lanthanum monosilicide (No. 63)
functional: DFT (PBEsol)
average volume per atom: 24.7 Å3/atom
measured: LaSi (Pnma): volume 25.16 Å³/atom (diffraction)

Pb6SnSe7 (No. 139), uniaxial [001] strain of +1%
functional: DFT (PBE)
a-axis lattice constant: 4.378 angstrom
c: 43.81 angstrom
mass density: 7.573 g/cc
mean NN distance: 3.089 angstrom
minimum first-shell distance around Se: 3.063 angstrom
distance from Se to its farthest first-shell neighbor: 3.178 angstrom

KScNb2O6 (No. 123)
functional: TPSS
computed band-gap energy: 0.00 eV

InAlPAs (No. 115)
functional: DFT (PBEsol)
remark: doubtful: it includes the strain energy of another functional's geometry
E_f: -0.33 eV atom⁻¹

silicon dioxide (No. 180)
functional: PET-MAD-S 1.6 (machine-learned potential)
E − E(P6322): -0.50 meV per atom

W3MoS4Te4 (No. 6)
functional: PBE+D3(BJ)
average volume per atom: 21.5 Å3/atom

WMoS6 (P4/mmm)
functional: r2SCAN meta-GGA
average volume per atom: 25.3 Å3/atom

wurtzite cadmium(II) telluride, (0001) plane strained biaxially by -0.5%
functional: GLLB-SC
computed smallest direct gap: 1.498 eV
measured: CdTe (wurtzite, P63mc): band gap 1.53 eV (nanostructure, micro-photoluminescence)

HfV2TaN4 (No. 156)
functional: PET-OMAD-S (machine-learned potential)
remark: without LO-TO splitting
highest-frequency Γ mode without LO–TO splitting: 693 cm^-1

TiSiC2 (P3m1)
functional: DFT-LDA
E_f: -0.11 eV atom⁻¹

NbSi5C6 (No. 156)
functional: GFN1-xTB (tight binding)
remark: without LO-TO splitting
highest-frequency Γ mode without LO–TO splitting: 821 cm^-1

Ti4C3 (No. 166)
functional: r2SCAN meta-GGA
N(E) within ~0.2 eV of E_F: 0.719 states/eV per atom

Pb2HfTiO6 (No. 25)
functional: MACE-MPA-0 (machine-learned potential)
average volume per atom: 14.0 Å3/atom

Ti3VSi3Ge (No. 6), (010) plane strained biaxially by -1%
functional: DFT (PBEsol)
average volume per atom: 14.0 Å3/atom

Y2In2AlN5 (No. 44), at a pressure of 9 GPa
functional: DFT (PBE)
remark: doubtful
hole conductivity effective mass (directional harmonic mean): 0.560 mₑ

Ta3Ti2V2C7 (R-3m), +0.75% biaxial strain in the (11-20) plane
functional: DFT (PBEsol)
average volume per atom: 10.2 Å3/atom